Computed values

When a (100)-oriented film of TaW (approx. thickness 10 Å, Mo instead of the outermost Ta) is calculated with DFT (LDA), the work function is 4.3 eV. When GeSiN$_2$O (Cm) is calculated with DFT-PBEsol (remark: doubtful: it includes the strain energy of another functional's geometry), the formation enthalpy is -1.1 eV atom⁻¹. When a (100) film of In6Al (about 12 Å thick) is calculated with DFT-PBEsol, the theoretical energy band gap is 0.0 eV. We ran DFT-r2SCAN on Sc$_3$In$_2$GaN$_6$ (C2/m) and found that its theoretical energy band gap is 2.2 eV. When rhombohedral indium oxide (0001) (19.3 Å thick layer) is calculated with DFT-PBEsol, the ionization potential (IP) is 6.4 eV. Experimentally, In2O3 (Ia-3) has an ionisation energy of 8.15 eV. We ran DFT-PBEsol on the neutral Si vacancy in stishovite (silica) (P4$_2$/mnm) (cell size N$_{atoms}$ = 24) (remark: doubtful: the moment doesn't fit the electron count, so bands are partly filled on this k-mesh) and found that its theoretical widest DOS gap near the Fermi level E$_F$ is 5.435 eV and its theoretical HOMO-LUMO energy gap ΔE$_{HL}$ is 0.000 eV. In the lab, undoped SiO2 (P42/mnm) shows an optical gap of 8.75 eV (single crystal, 290 K, optical absorption threshold). When a freestanding sheet of TiSSe (P3m1) (thickness of 3 layers) is calculated with PBE+D3(BJ), the N(E) within ~0.2 eV of E$_F$ is 0.240 states/eV per atom. We ran DFT-PBEsol on Rb$_2$SnO$_2$ (100) (P2$_1$2$_1$2$_1$) (11.8 Å thick layer) and found that its electron affinity χ is 1.1 eV. We ran MACE-MPA-0 (machine-learned potential) on the (010) surface of AgInS2 (Pna21) (8.2 Å film) and found that its surface energy σ is 0.3 J m-2. When CuInSTe (R3m) is calculated with DFT-r2SCAN, the N(E) within ~0.4 eV of E$_F$ is 0.247 states/eV per atom. When FeTi$_2$S$_4$ (001) (C2/m) (5.1 Å thick layer) is calculated with DFT-PBEsol, the work function is 5.1 eV. We ran DFT (LDA) on alpha-rhodium(III) oxide and found that its atomic volume is 10 Å^3/atom.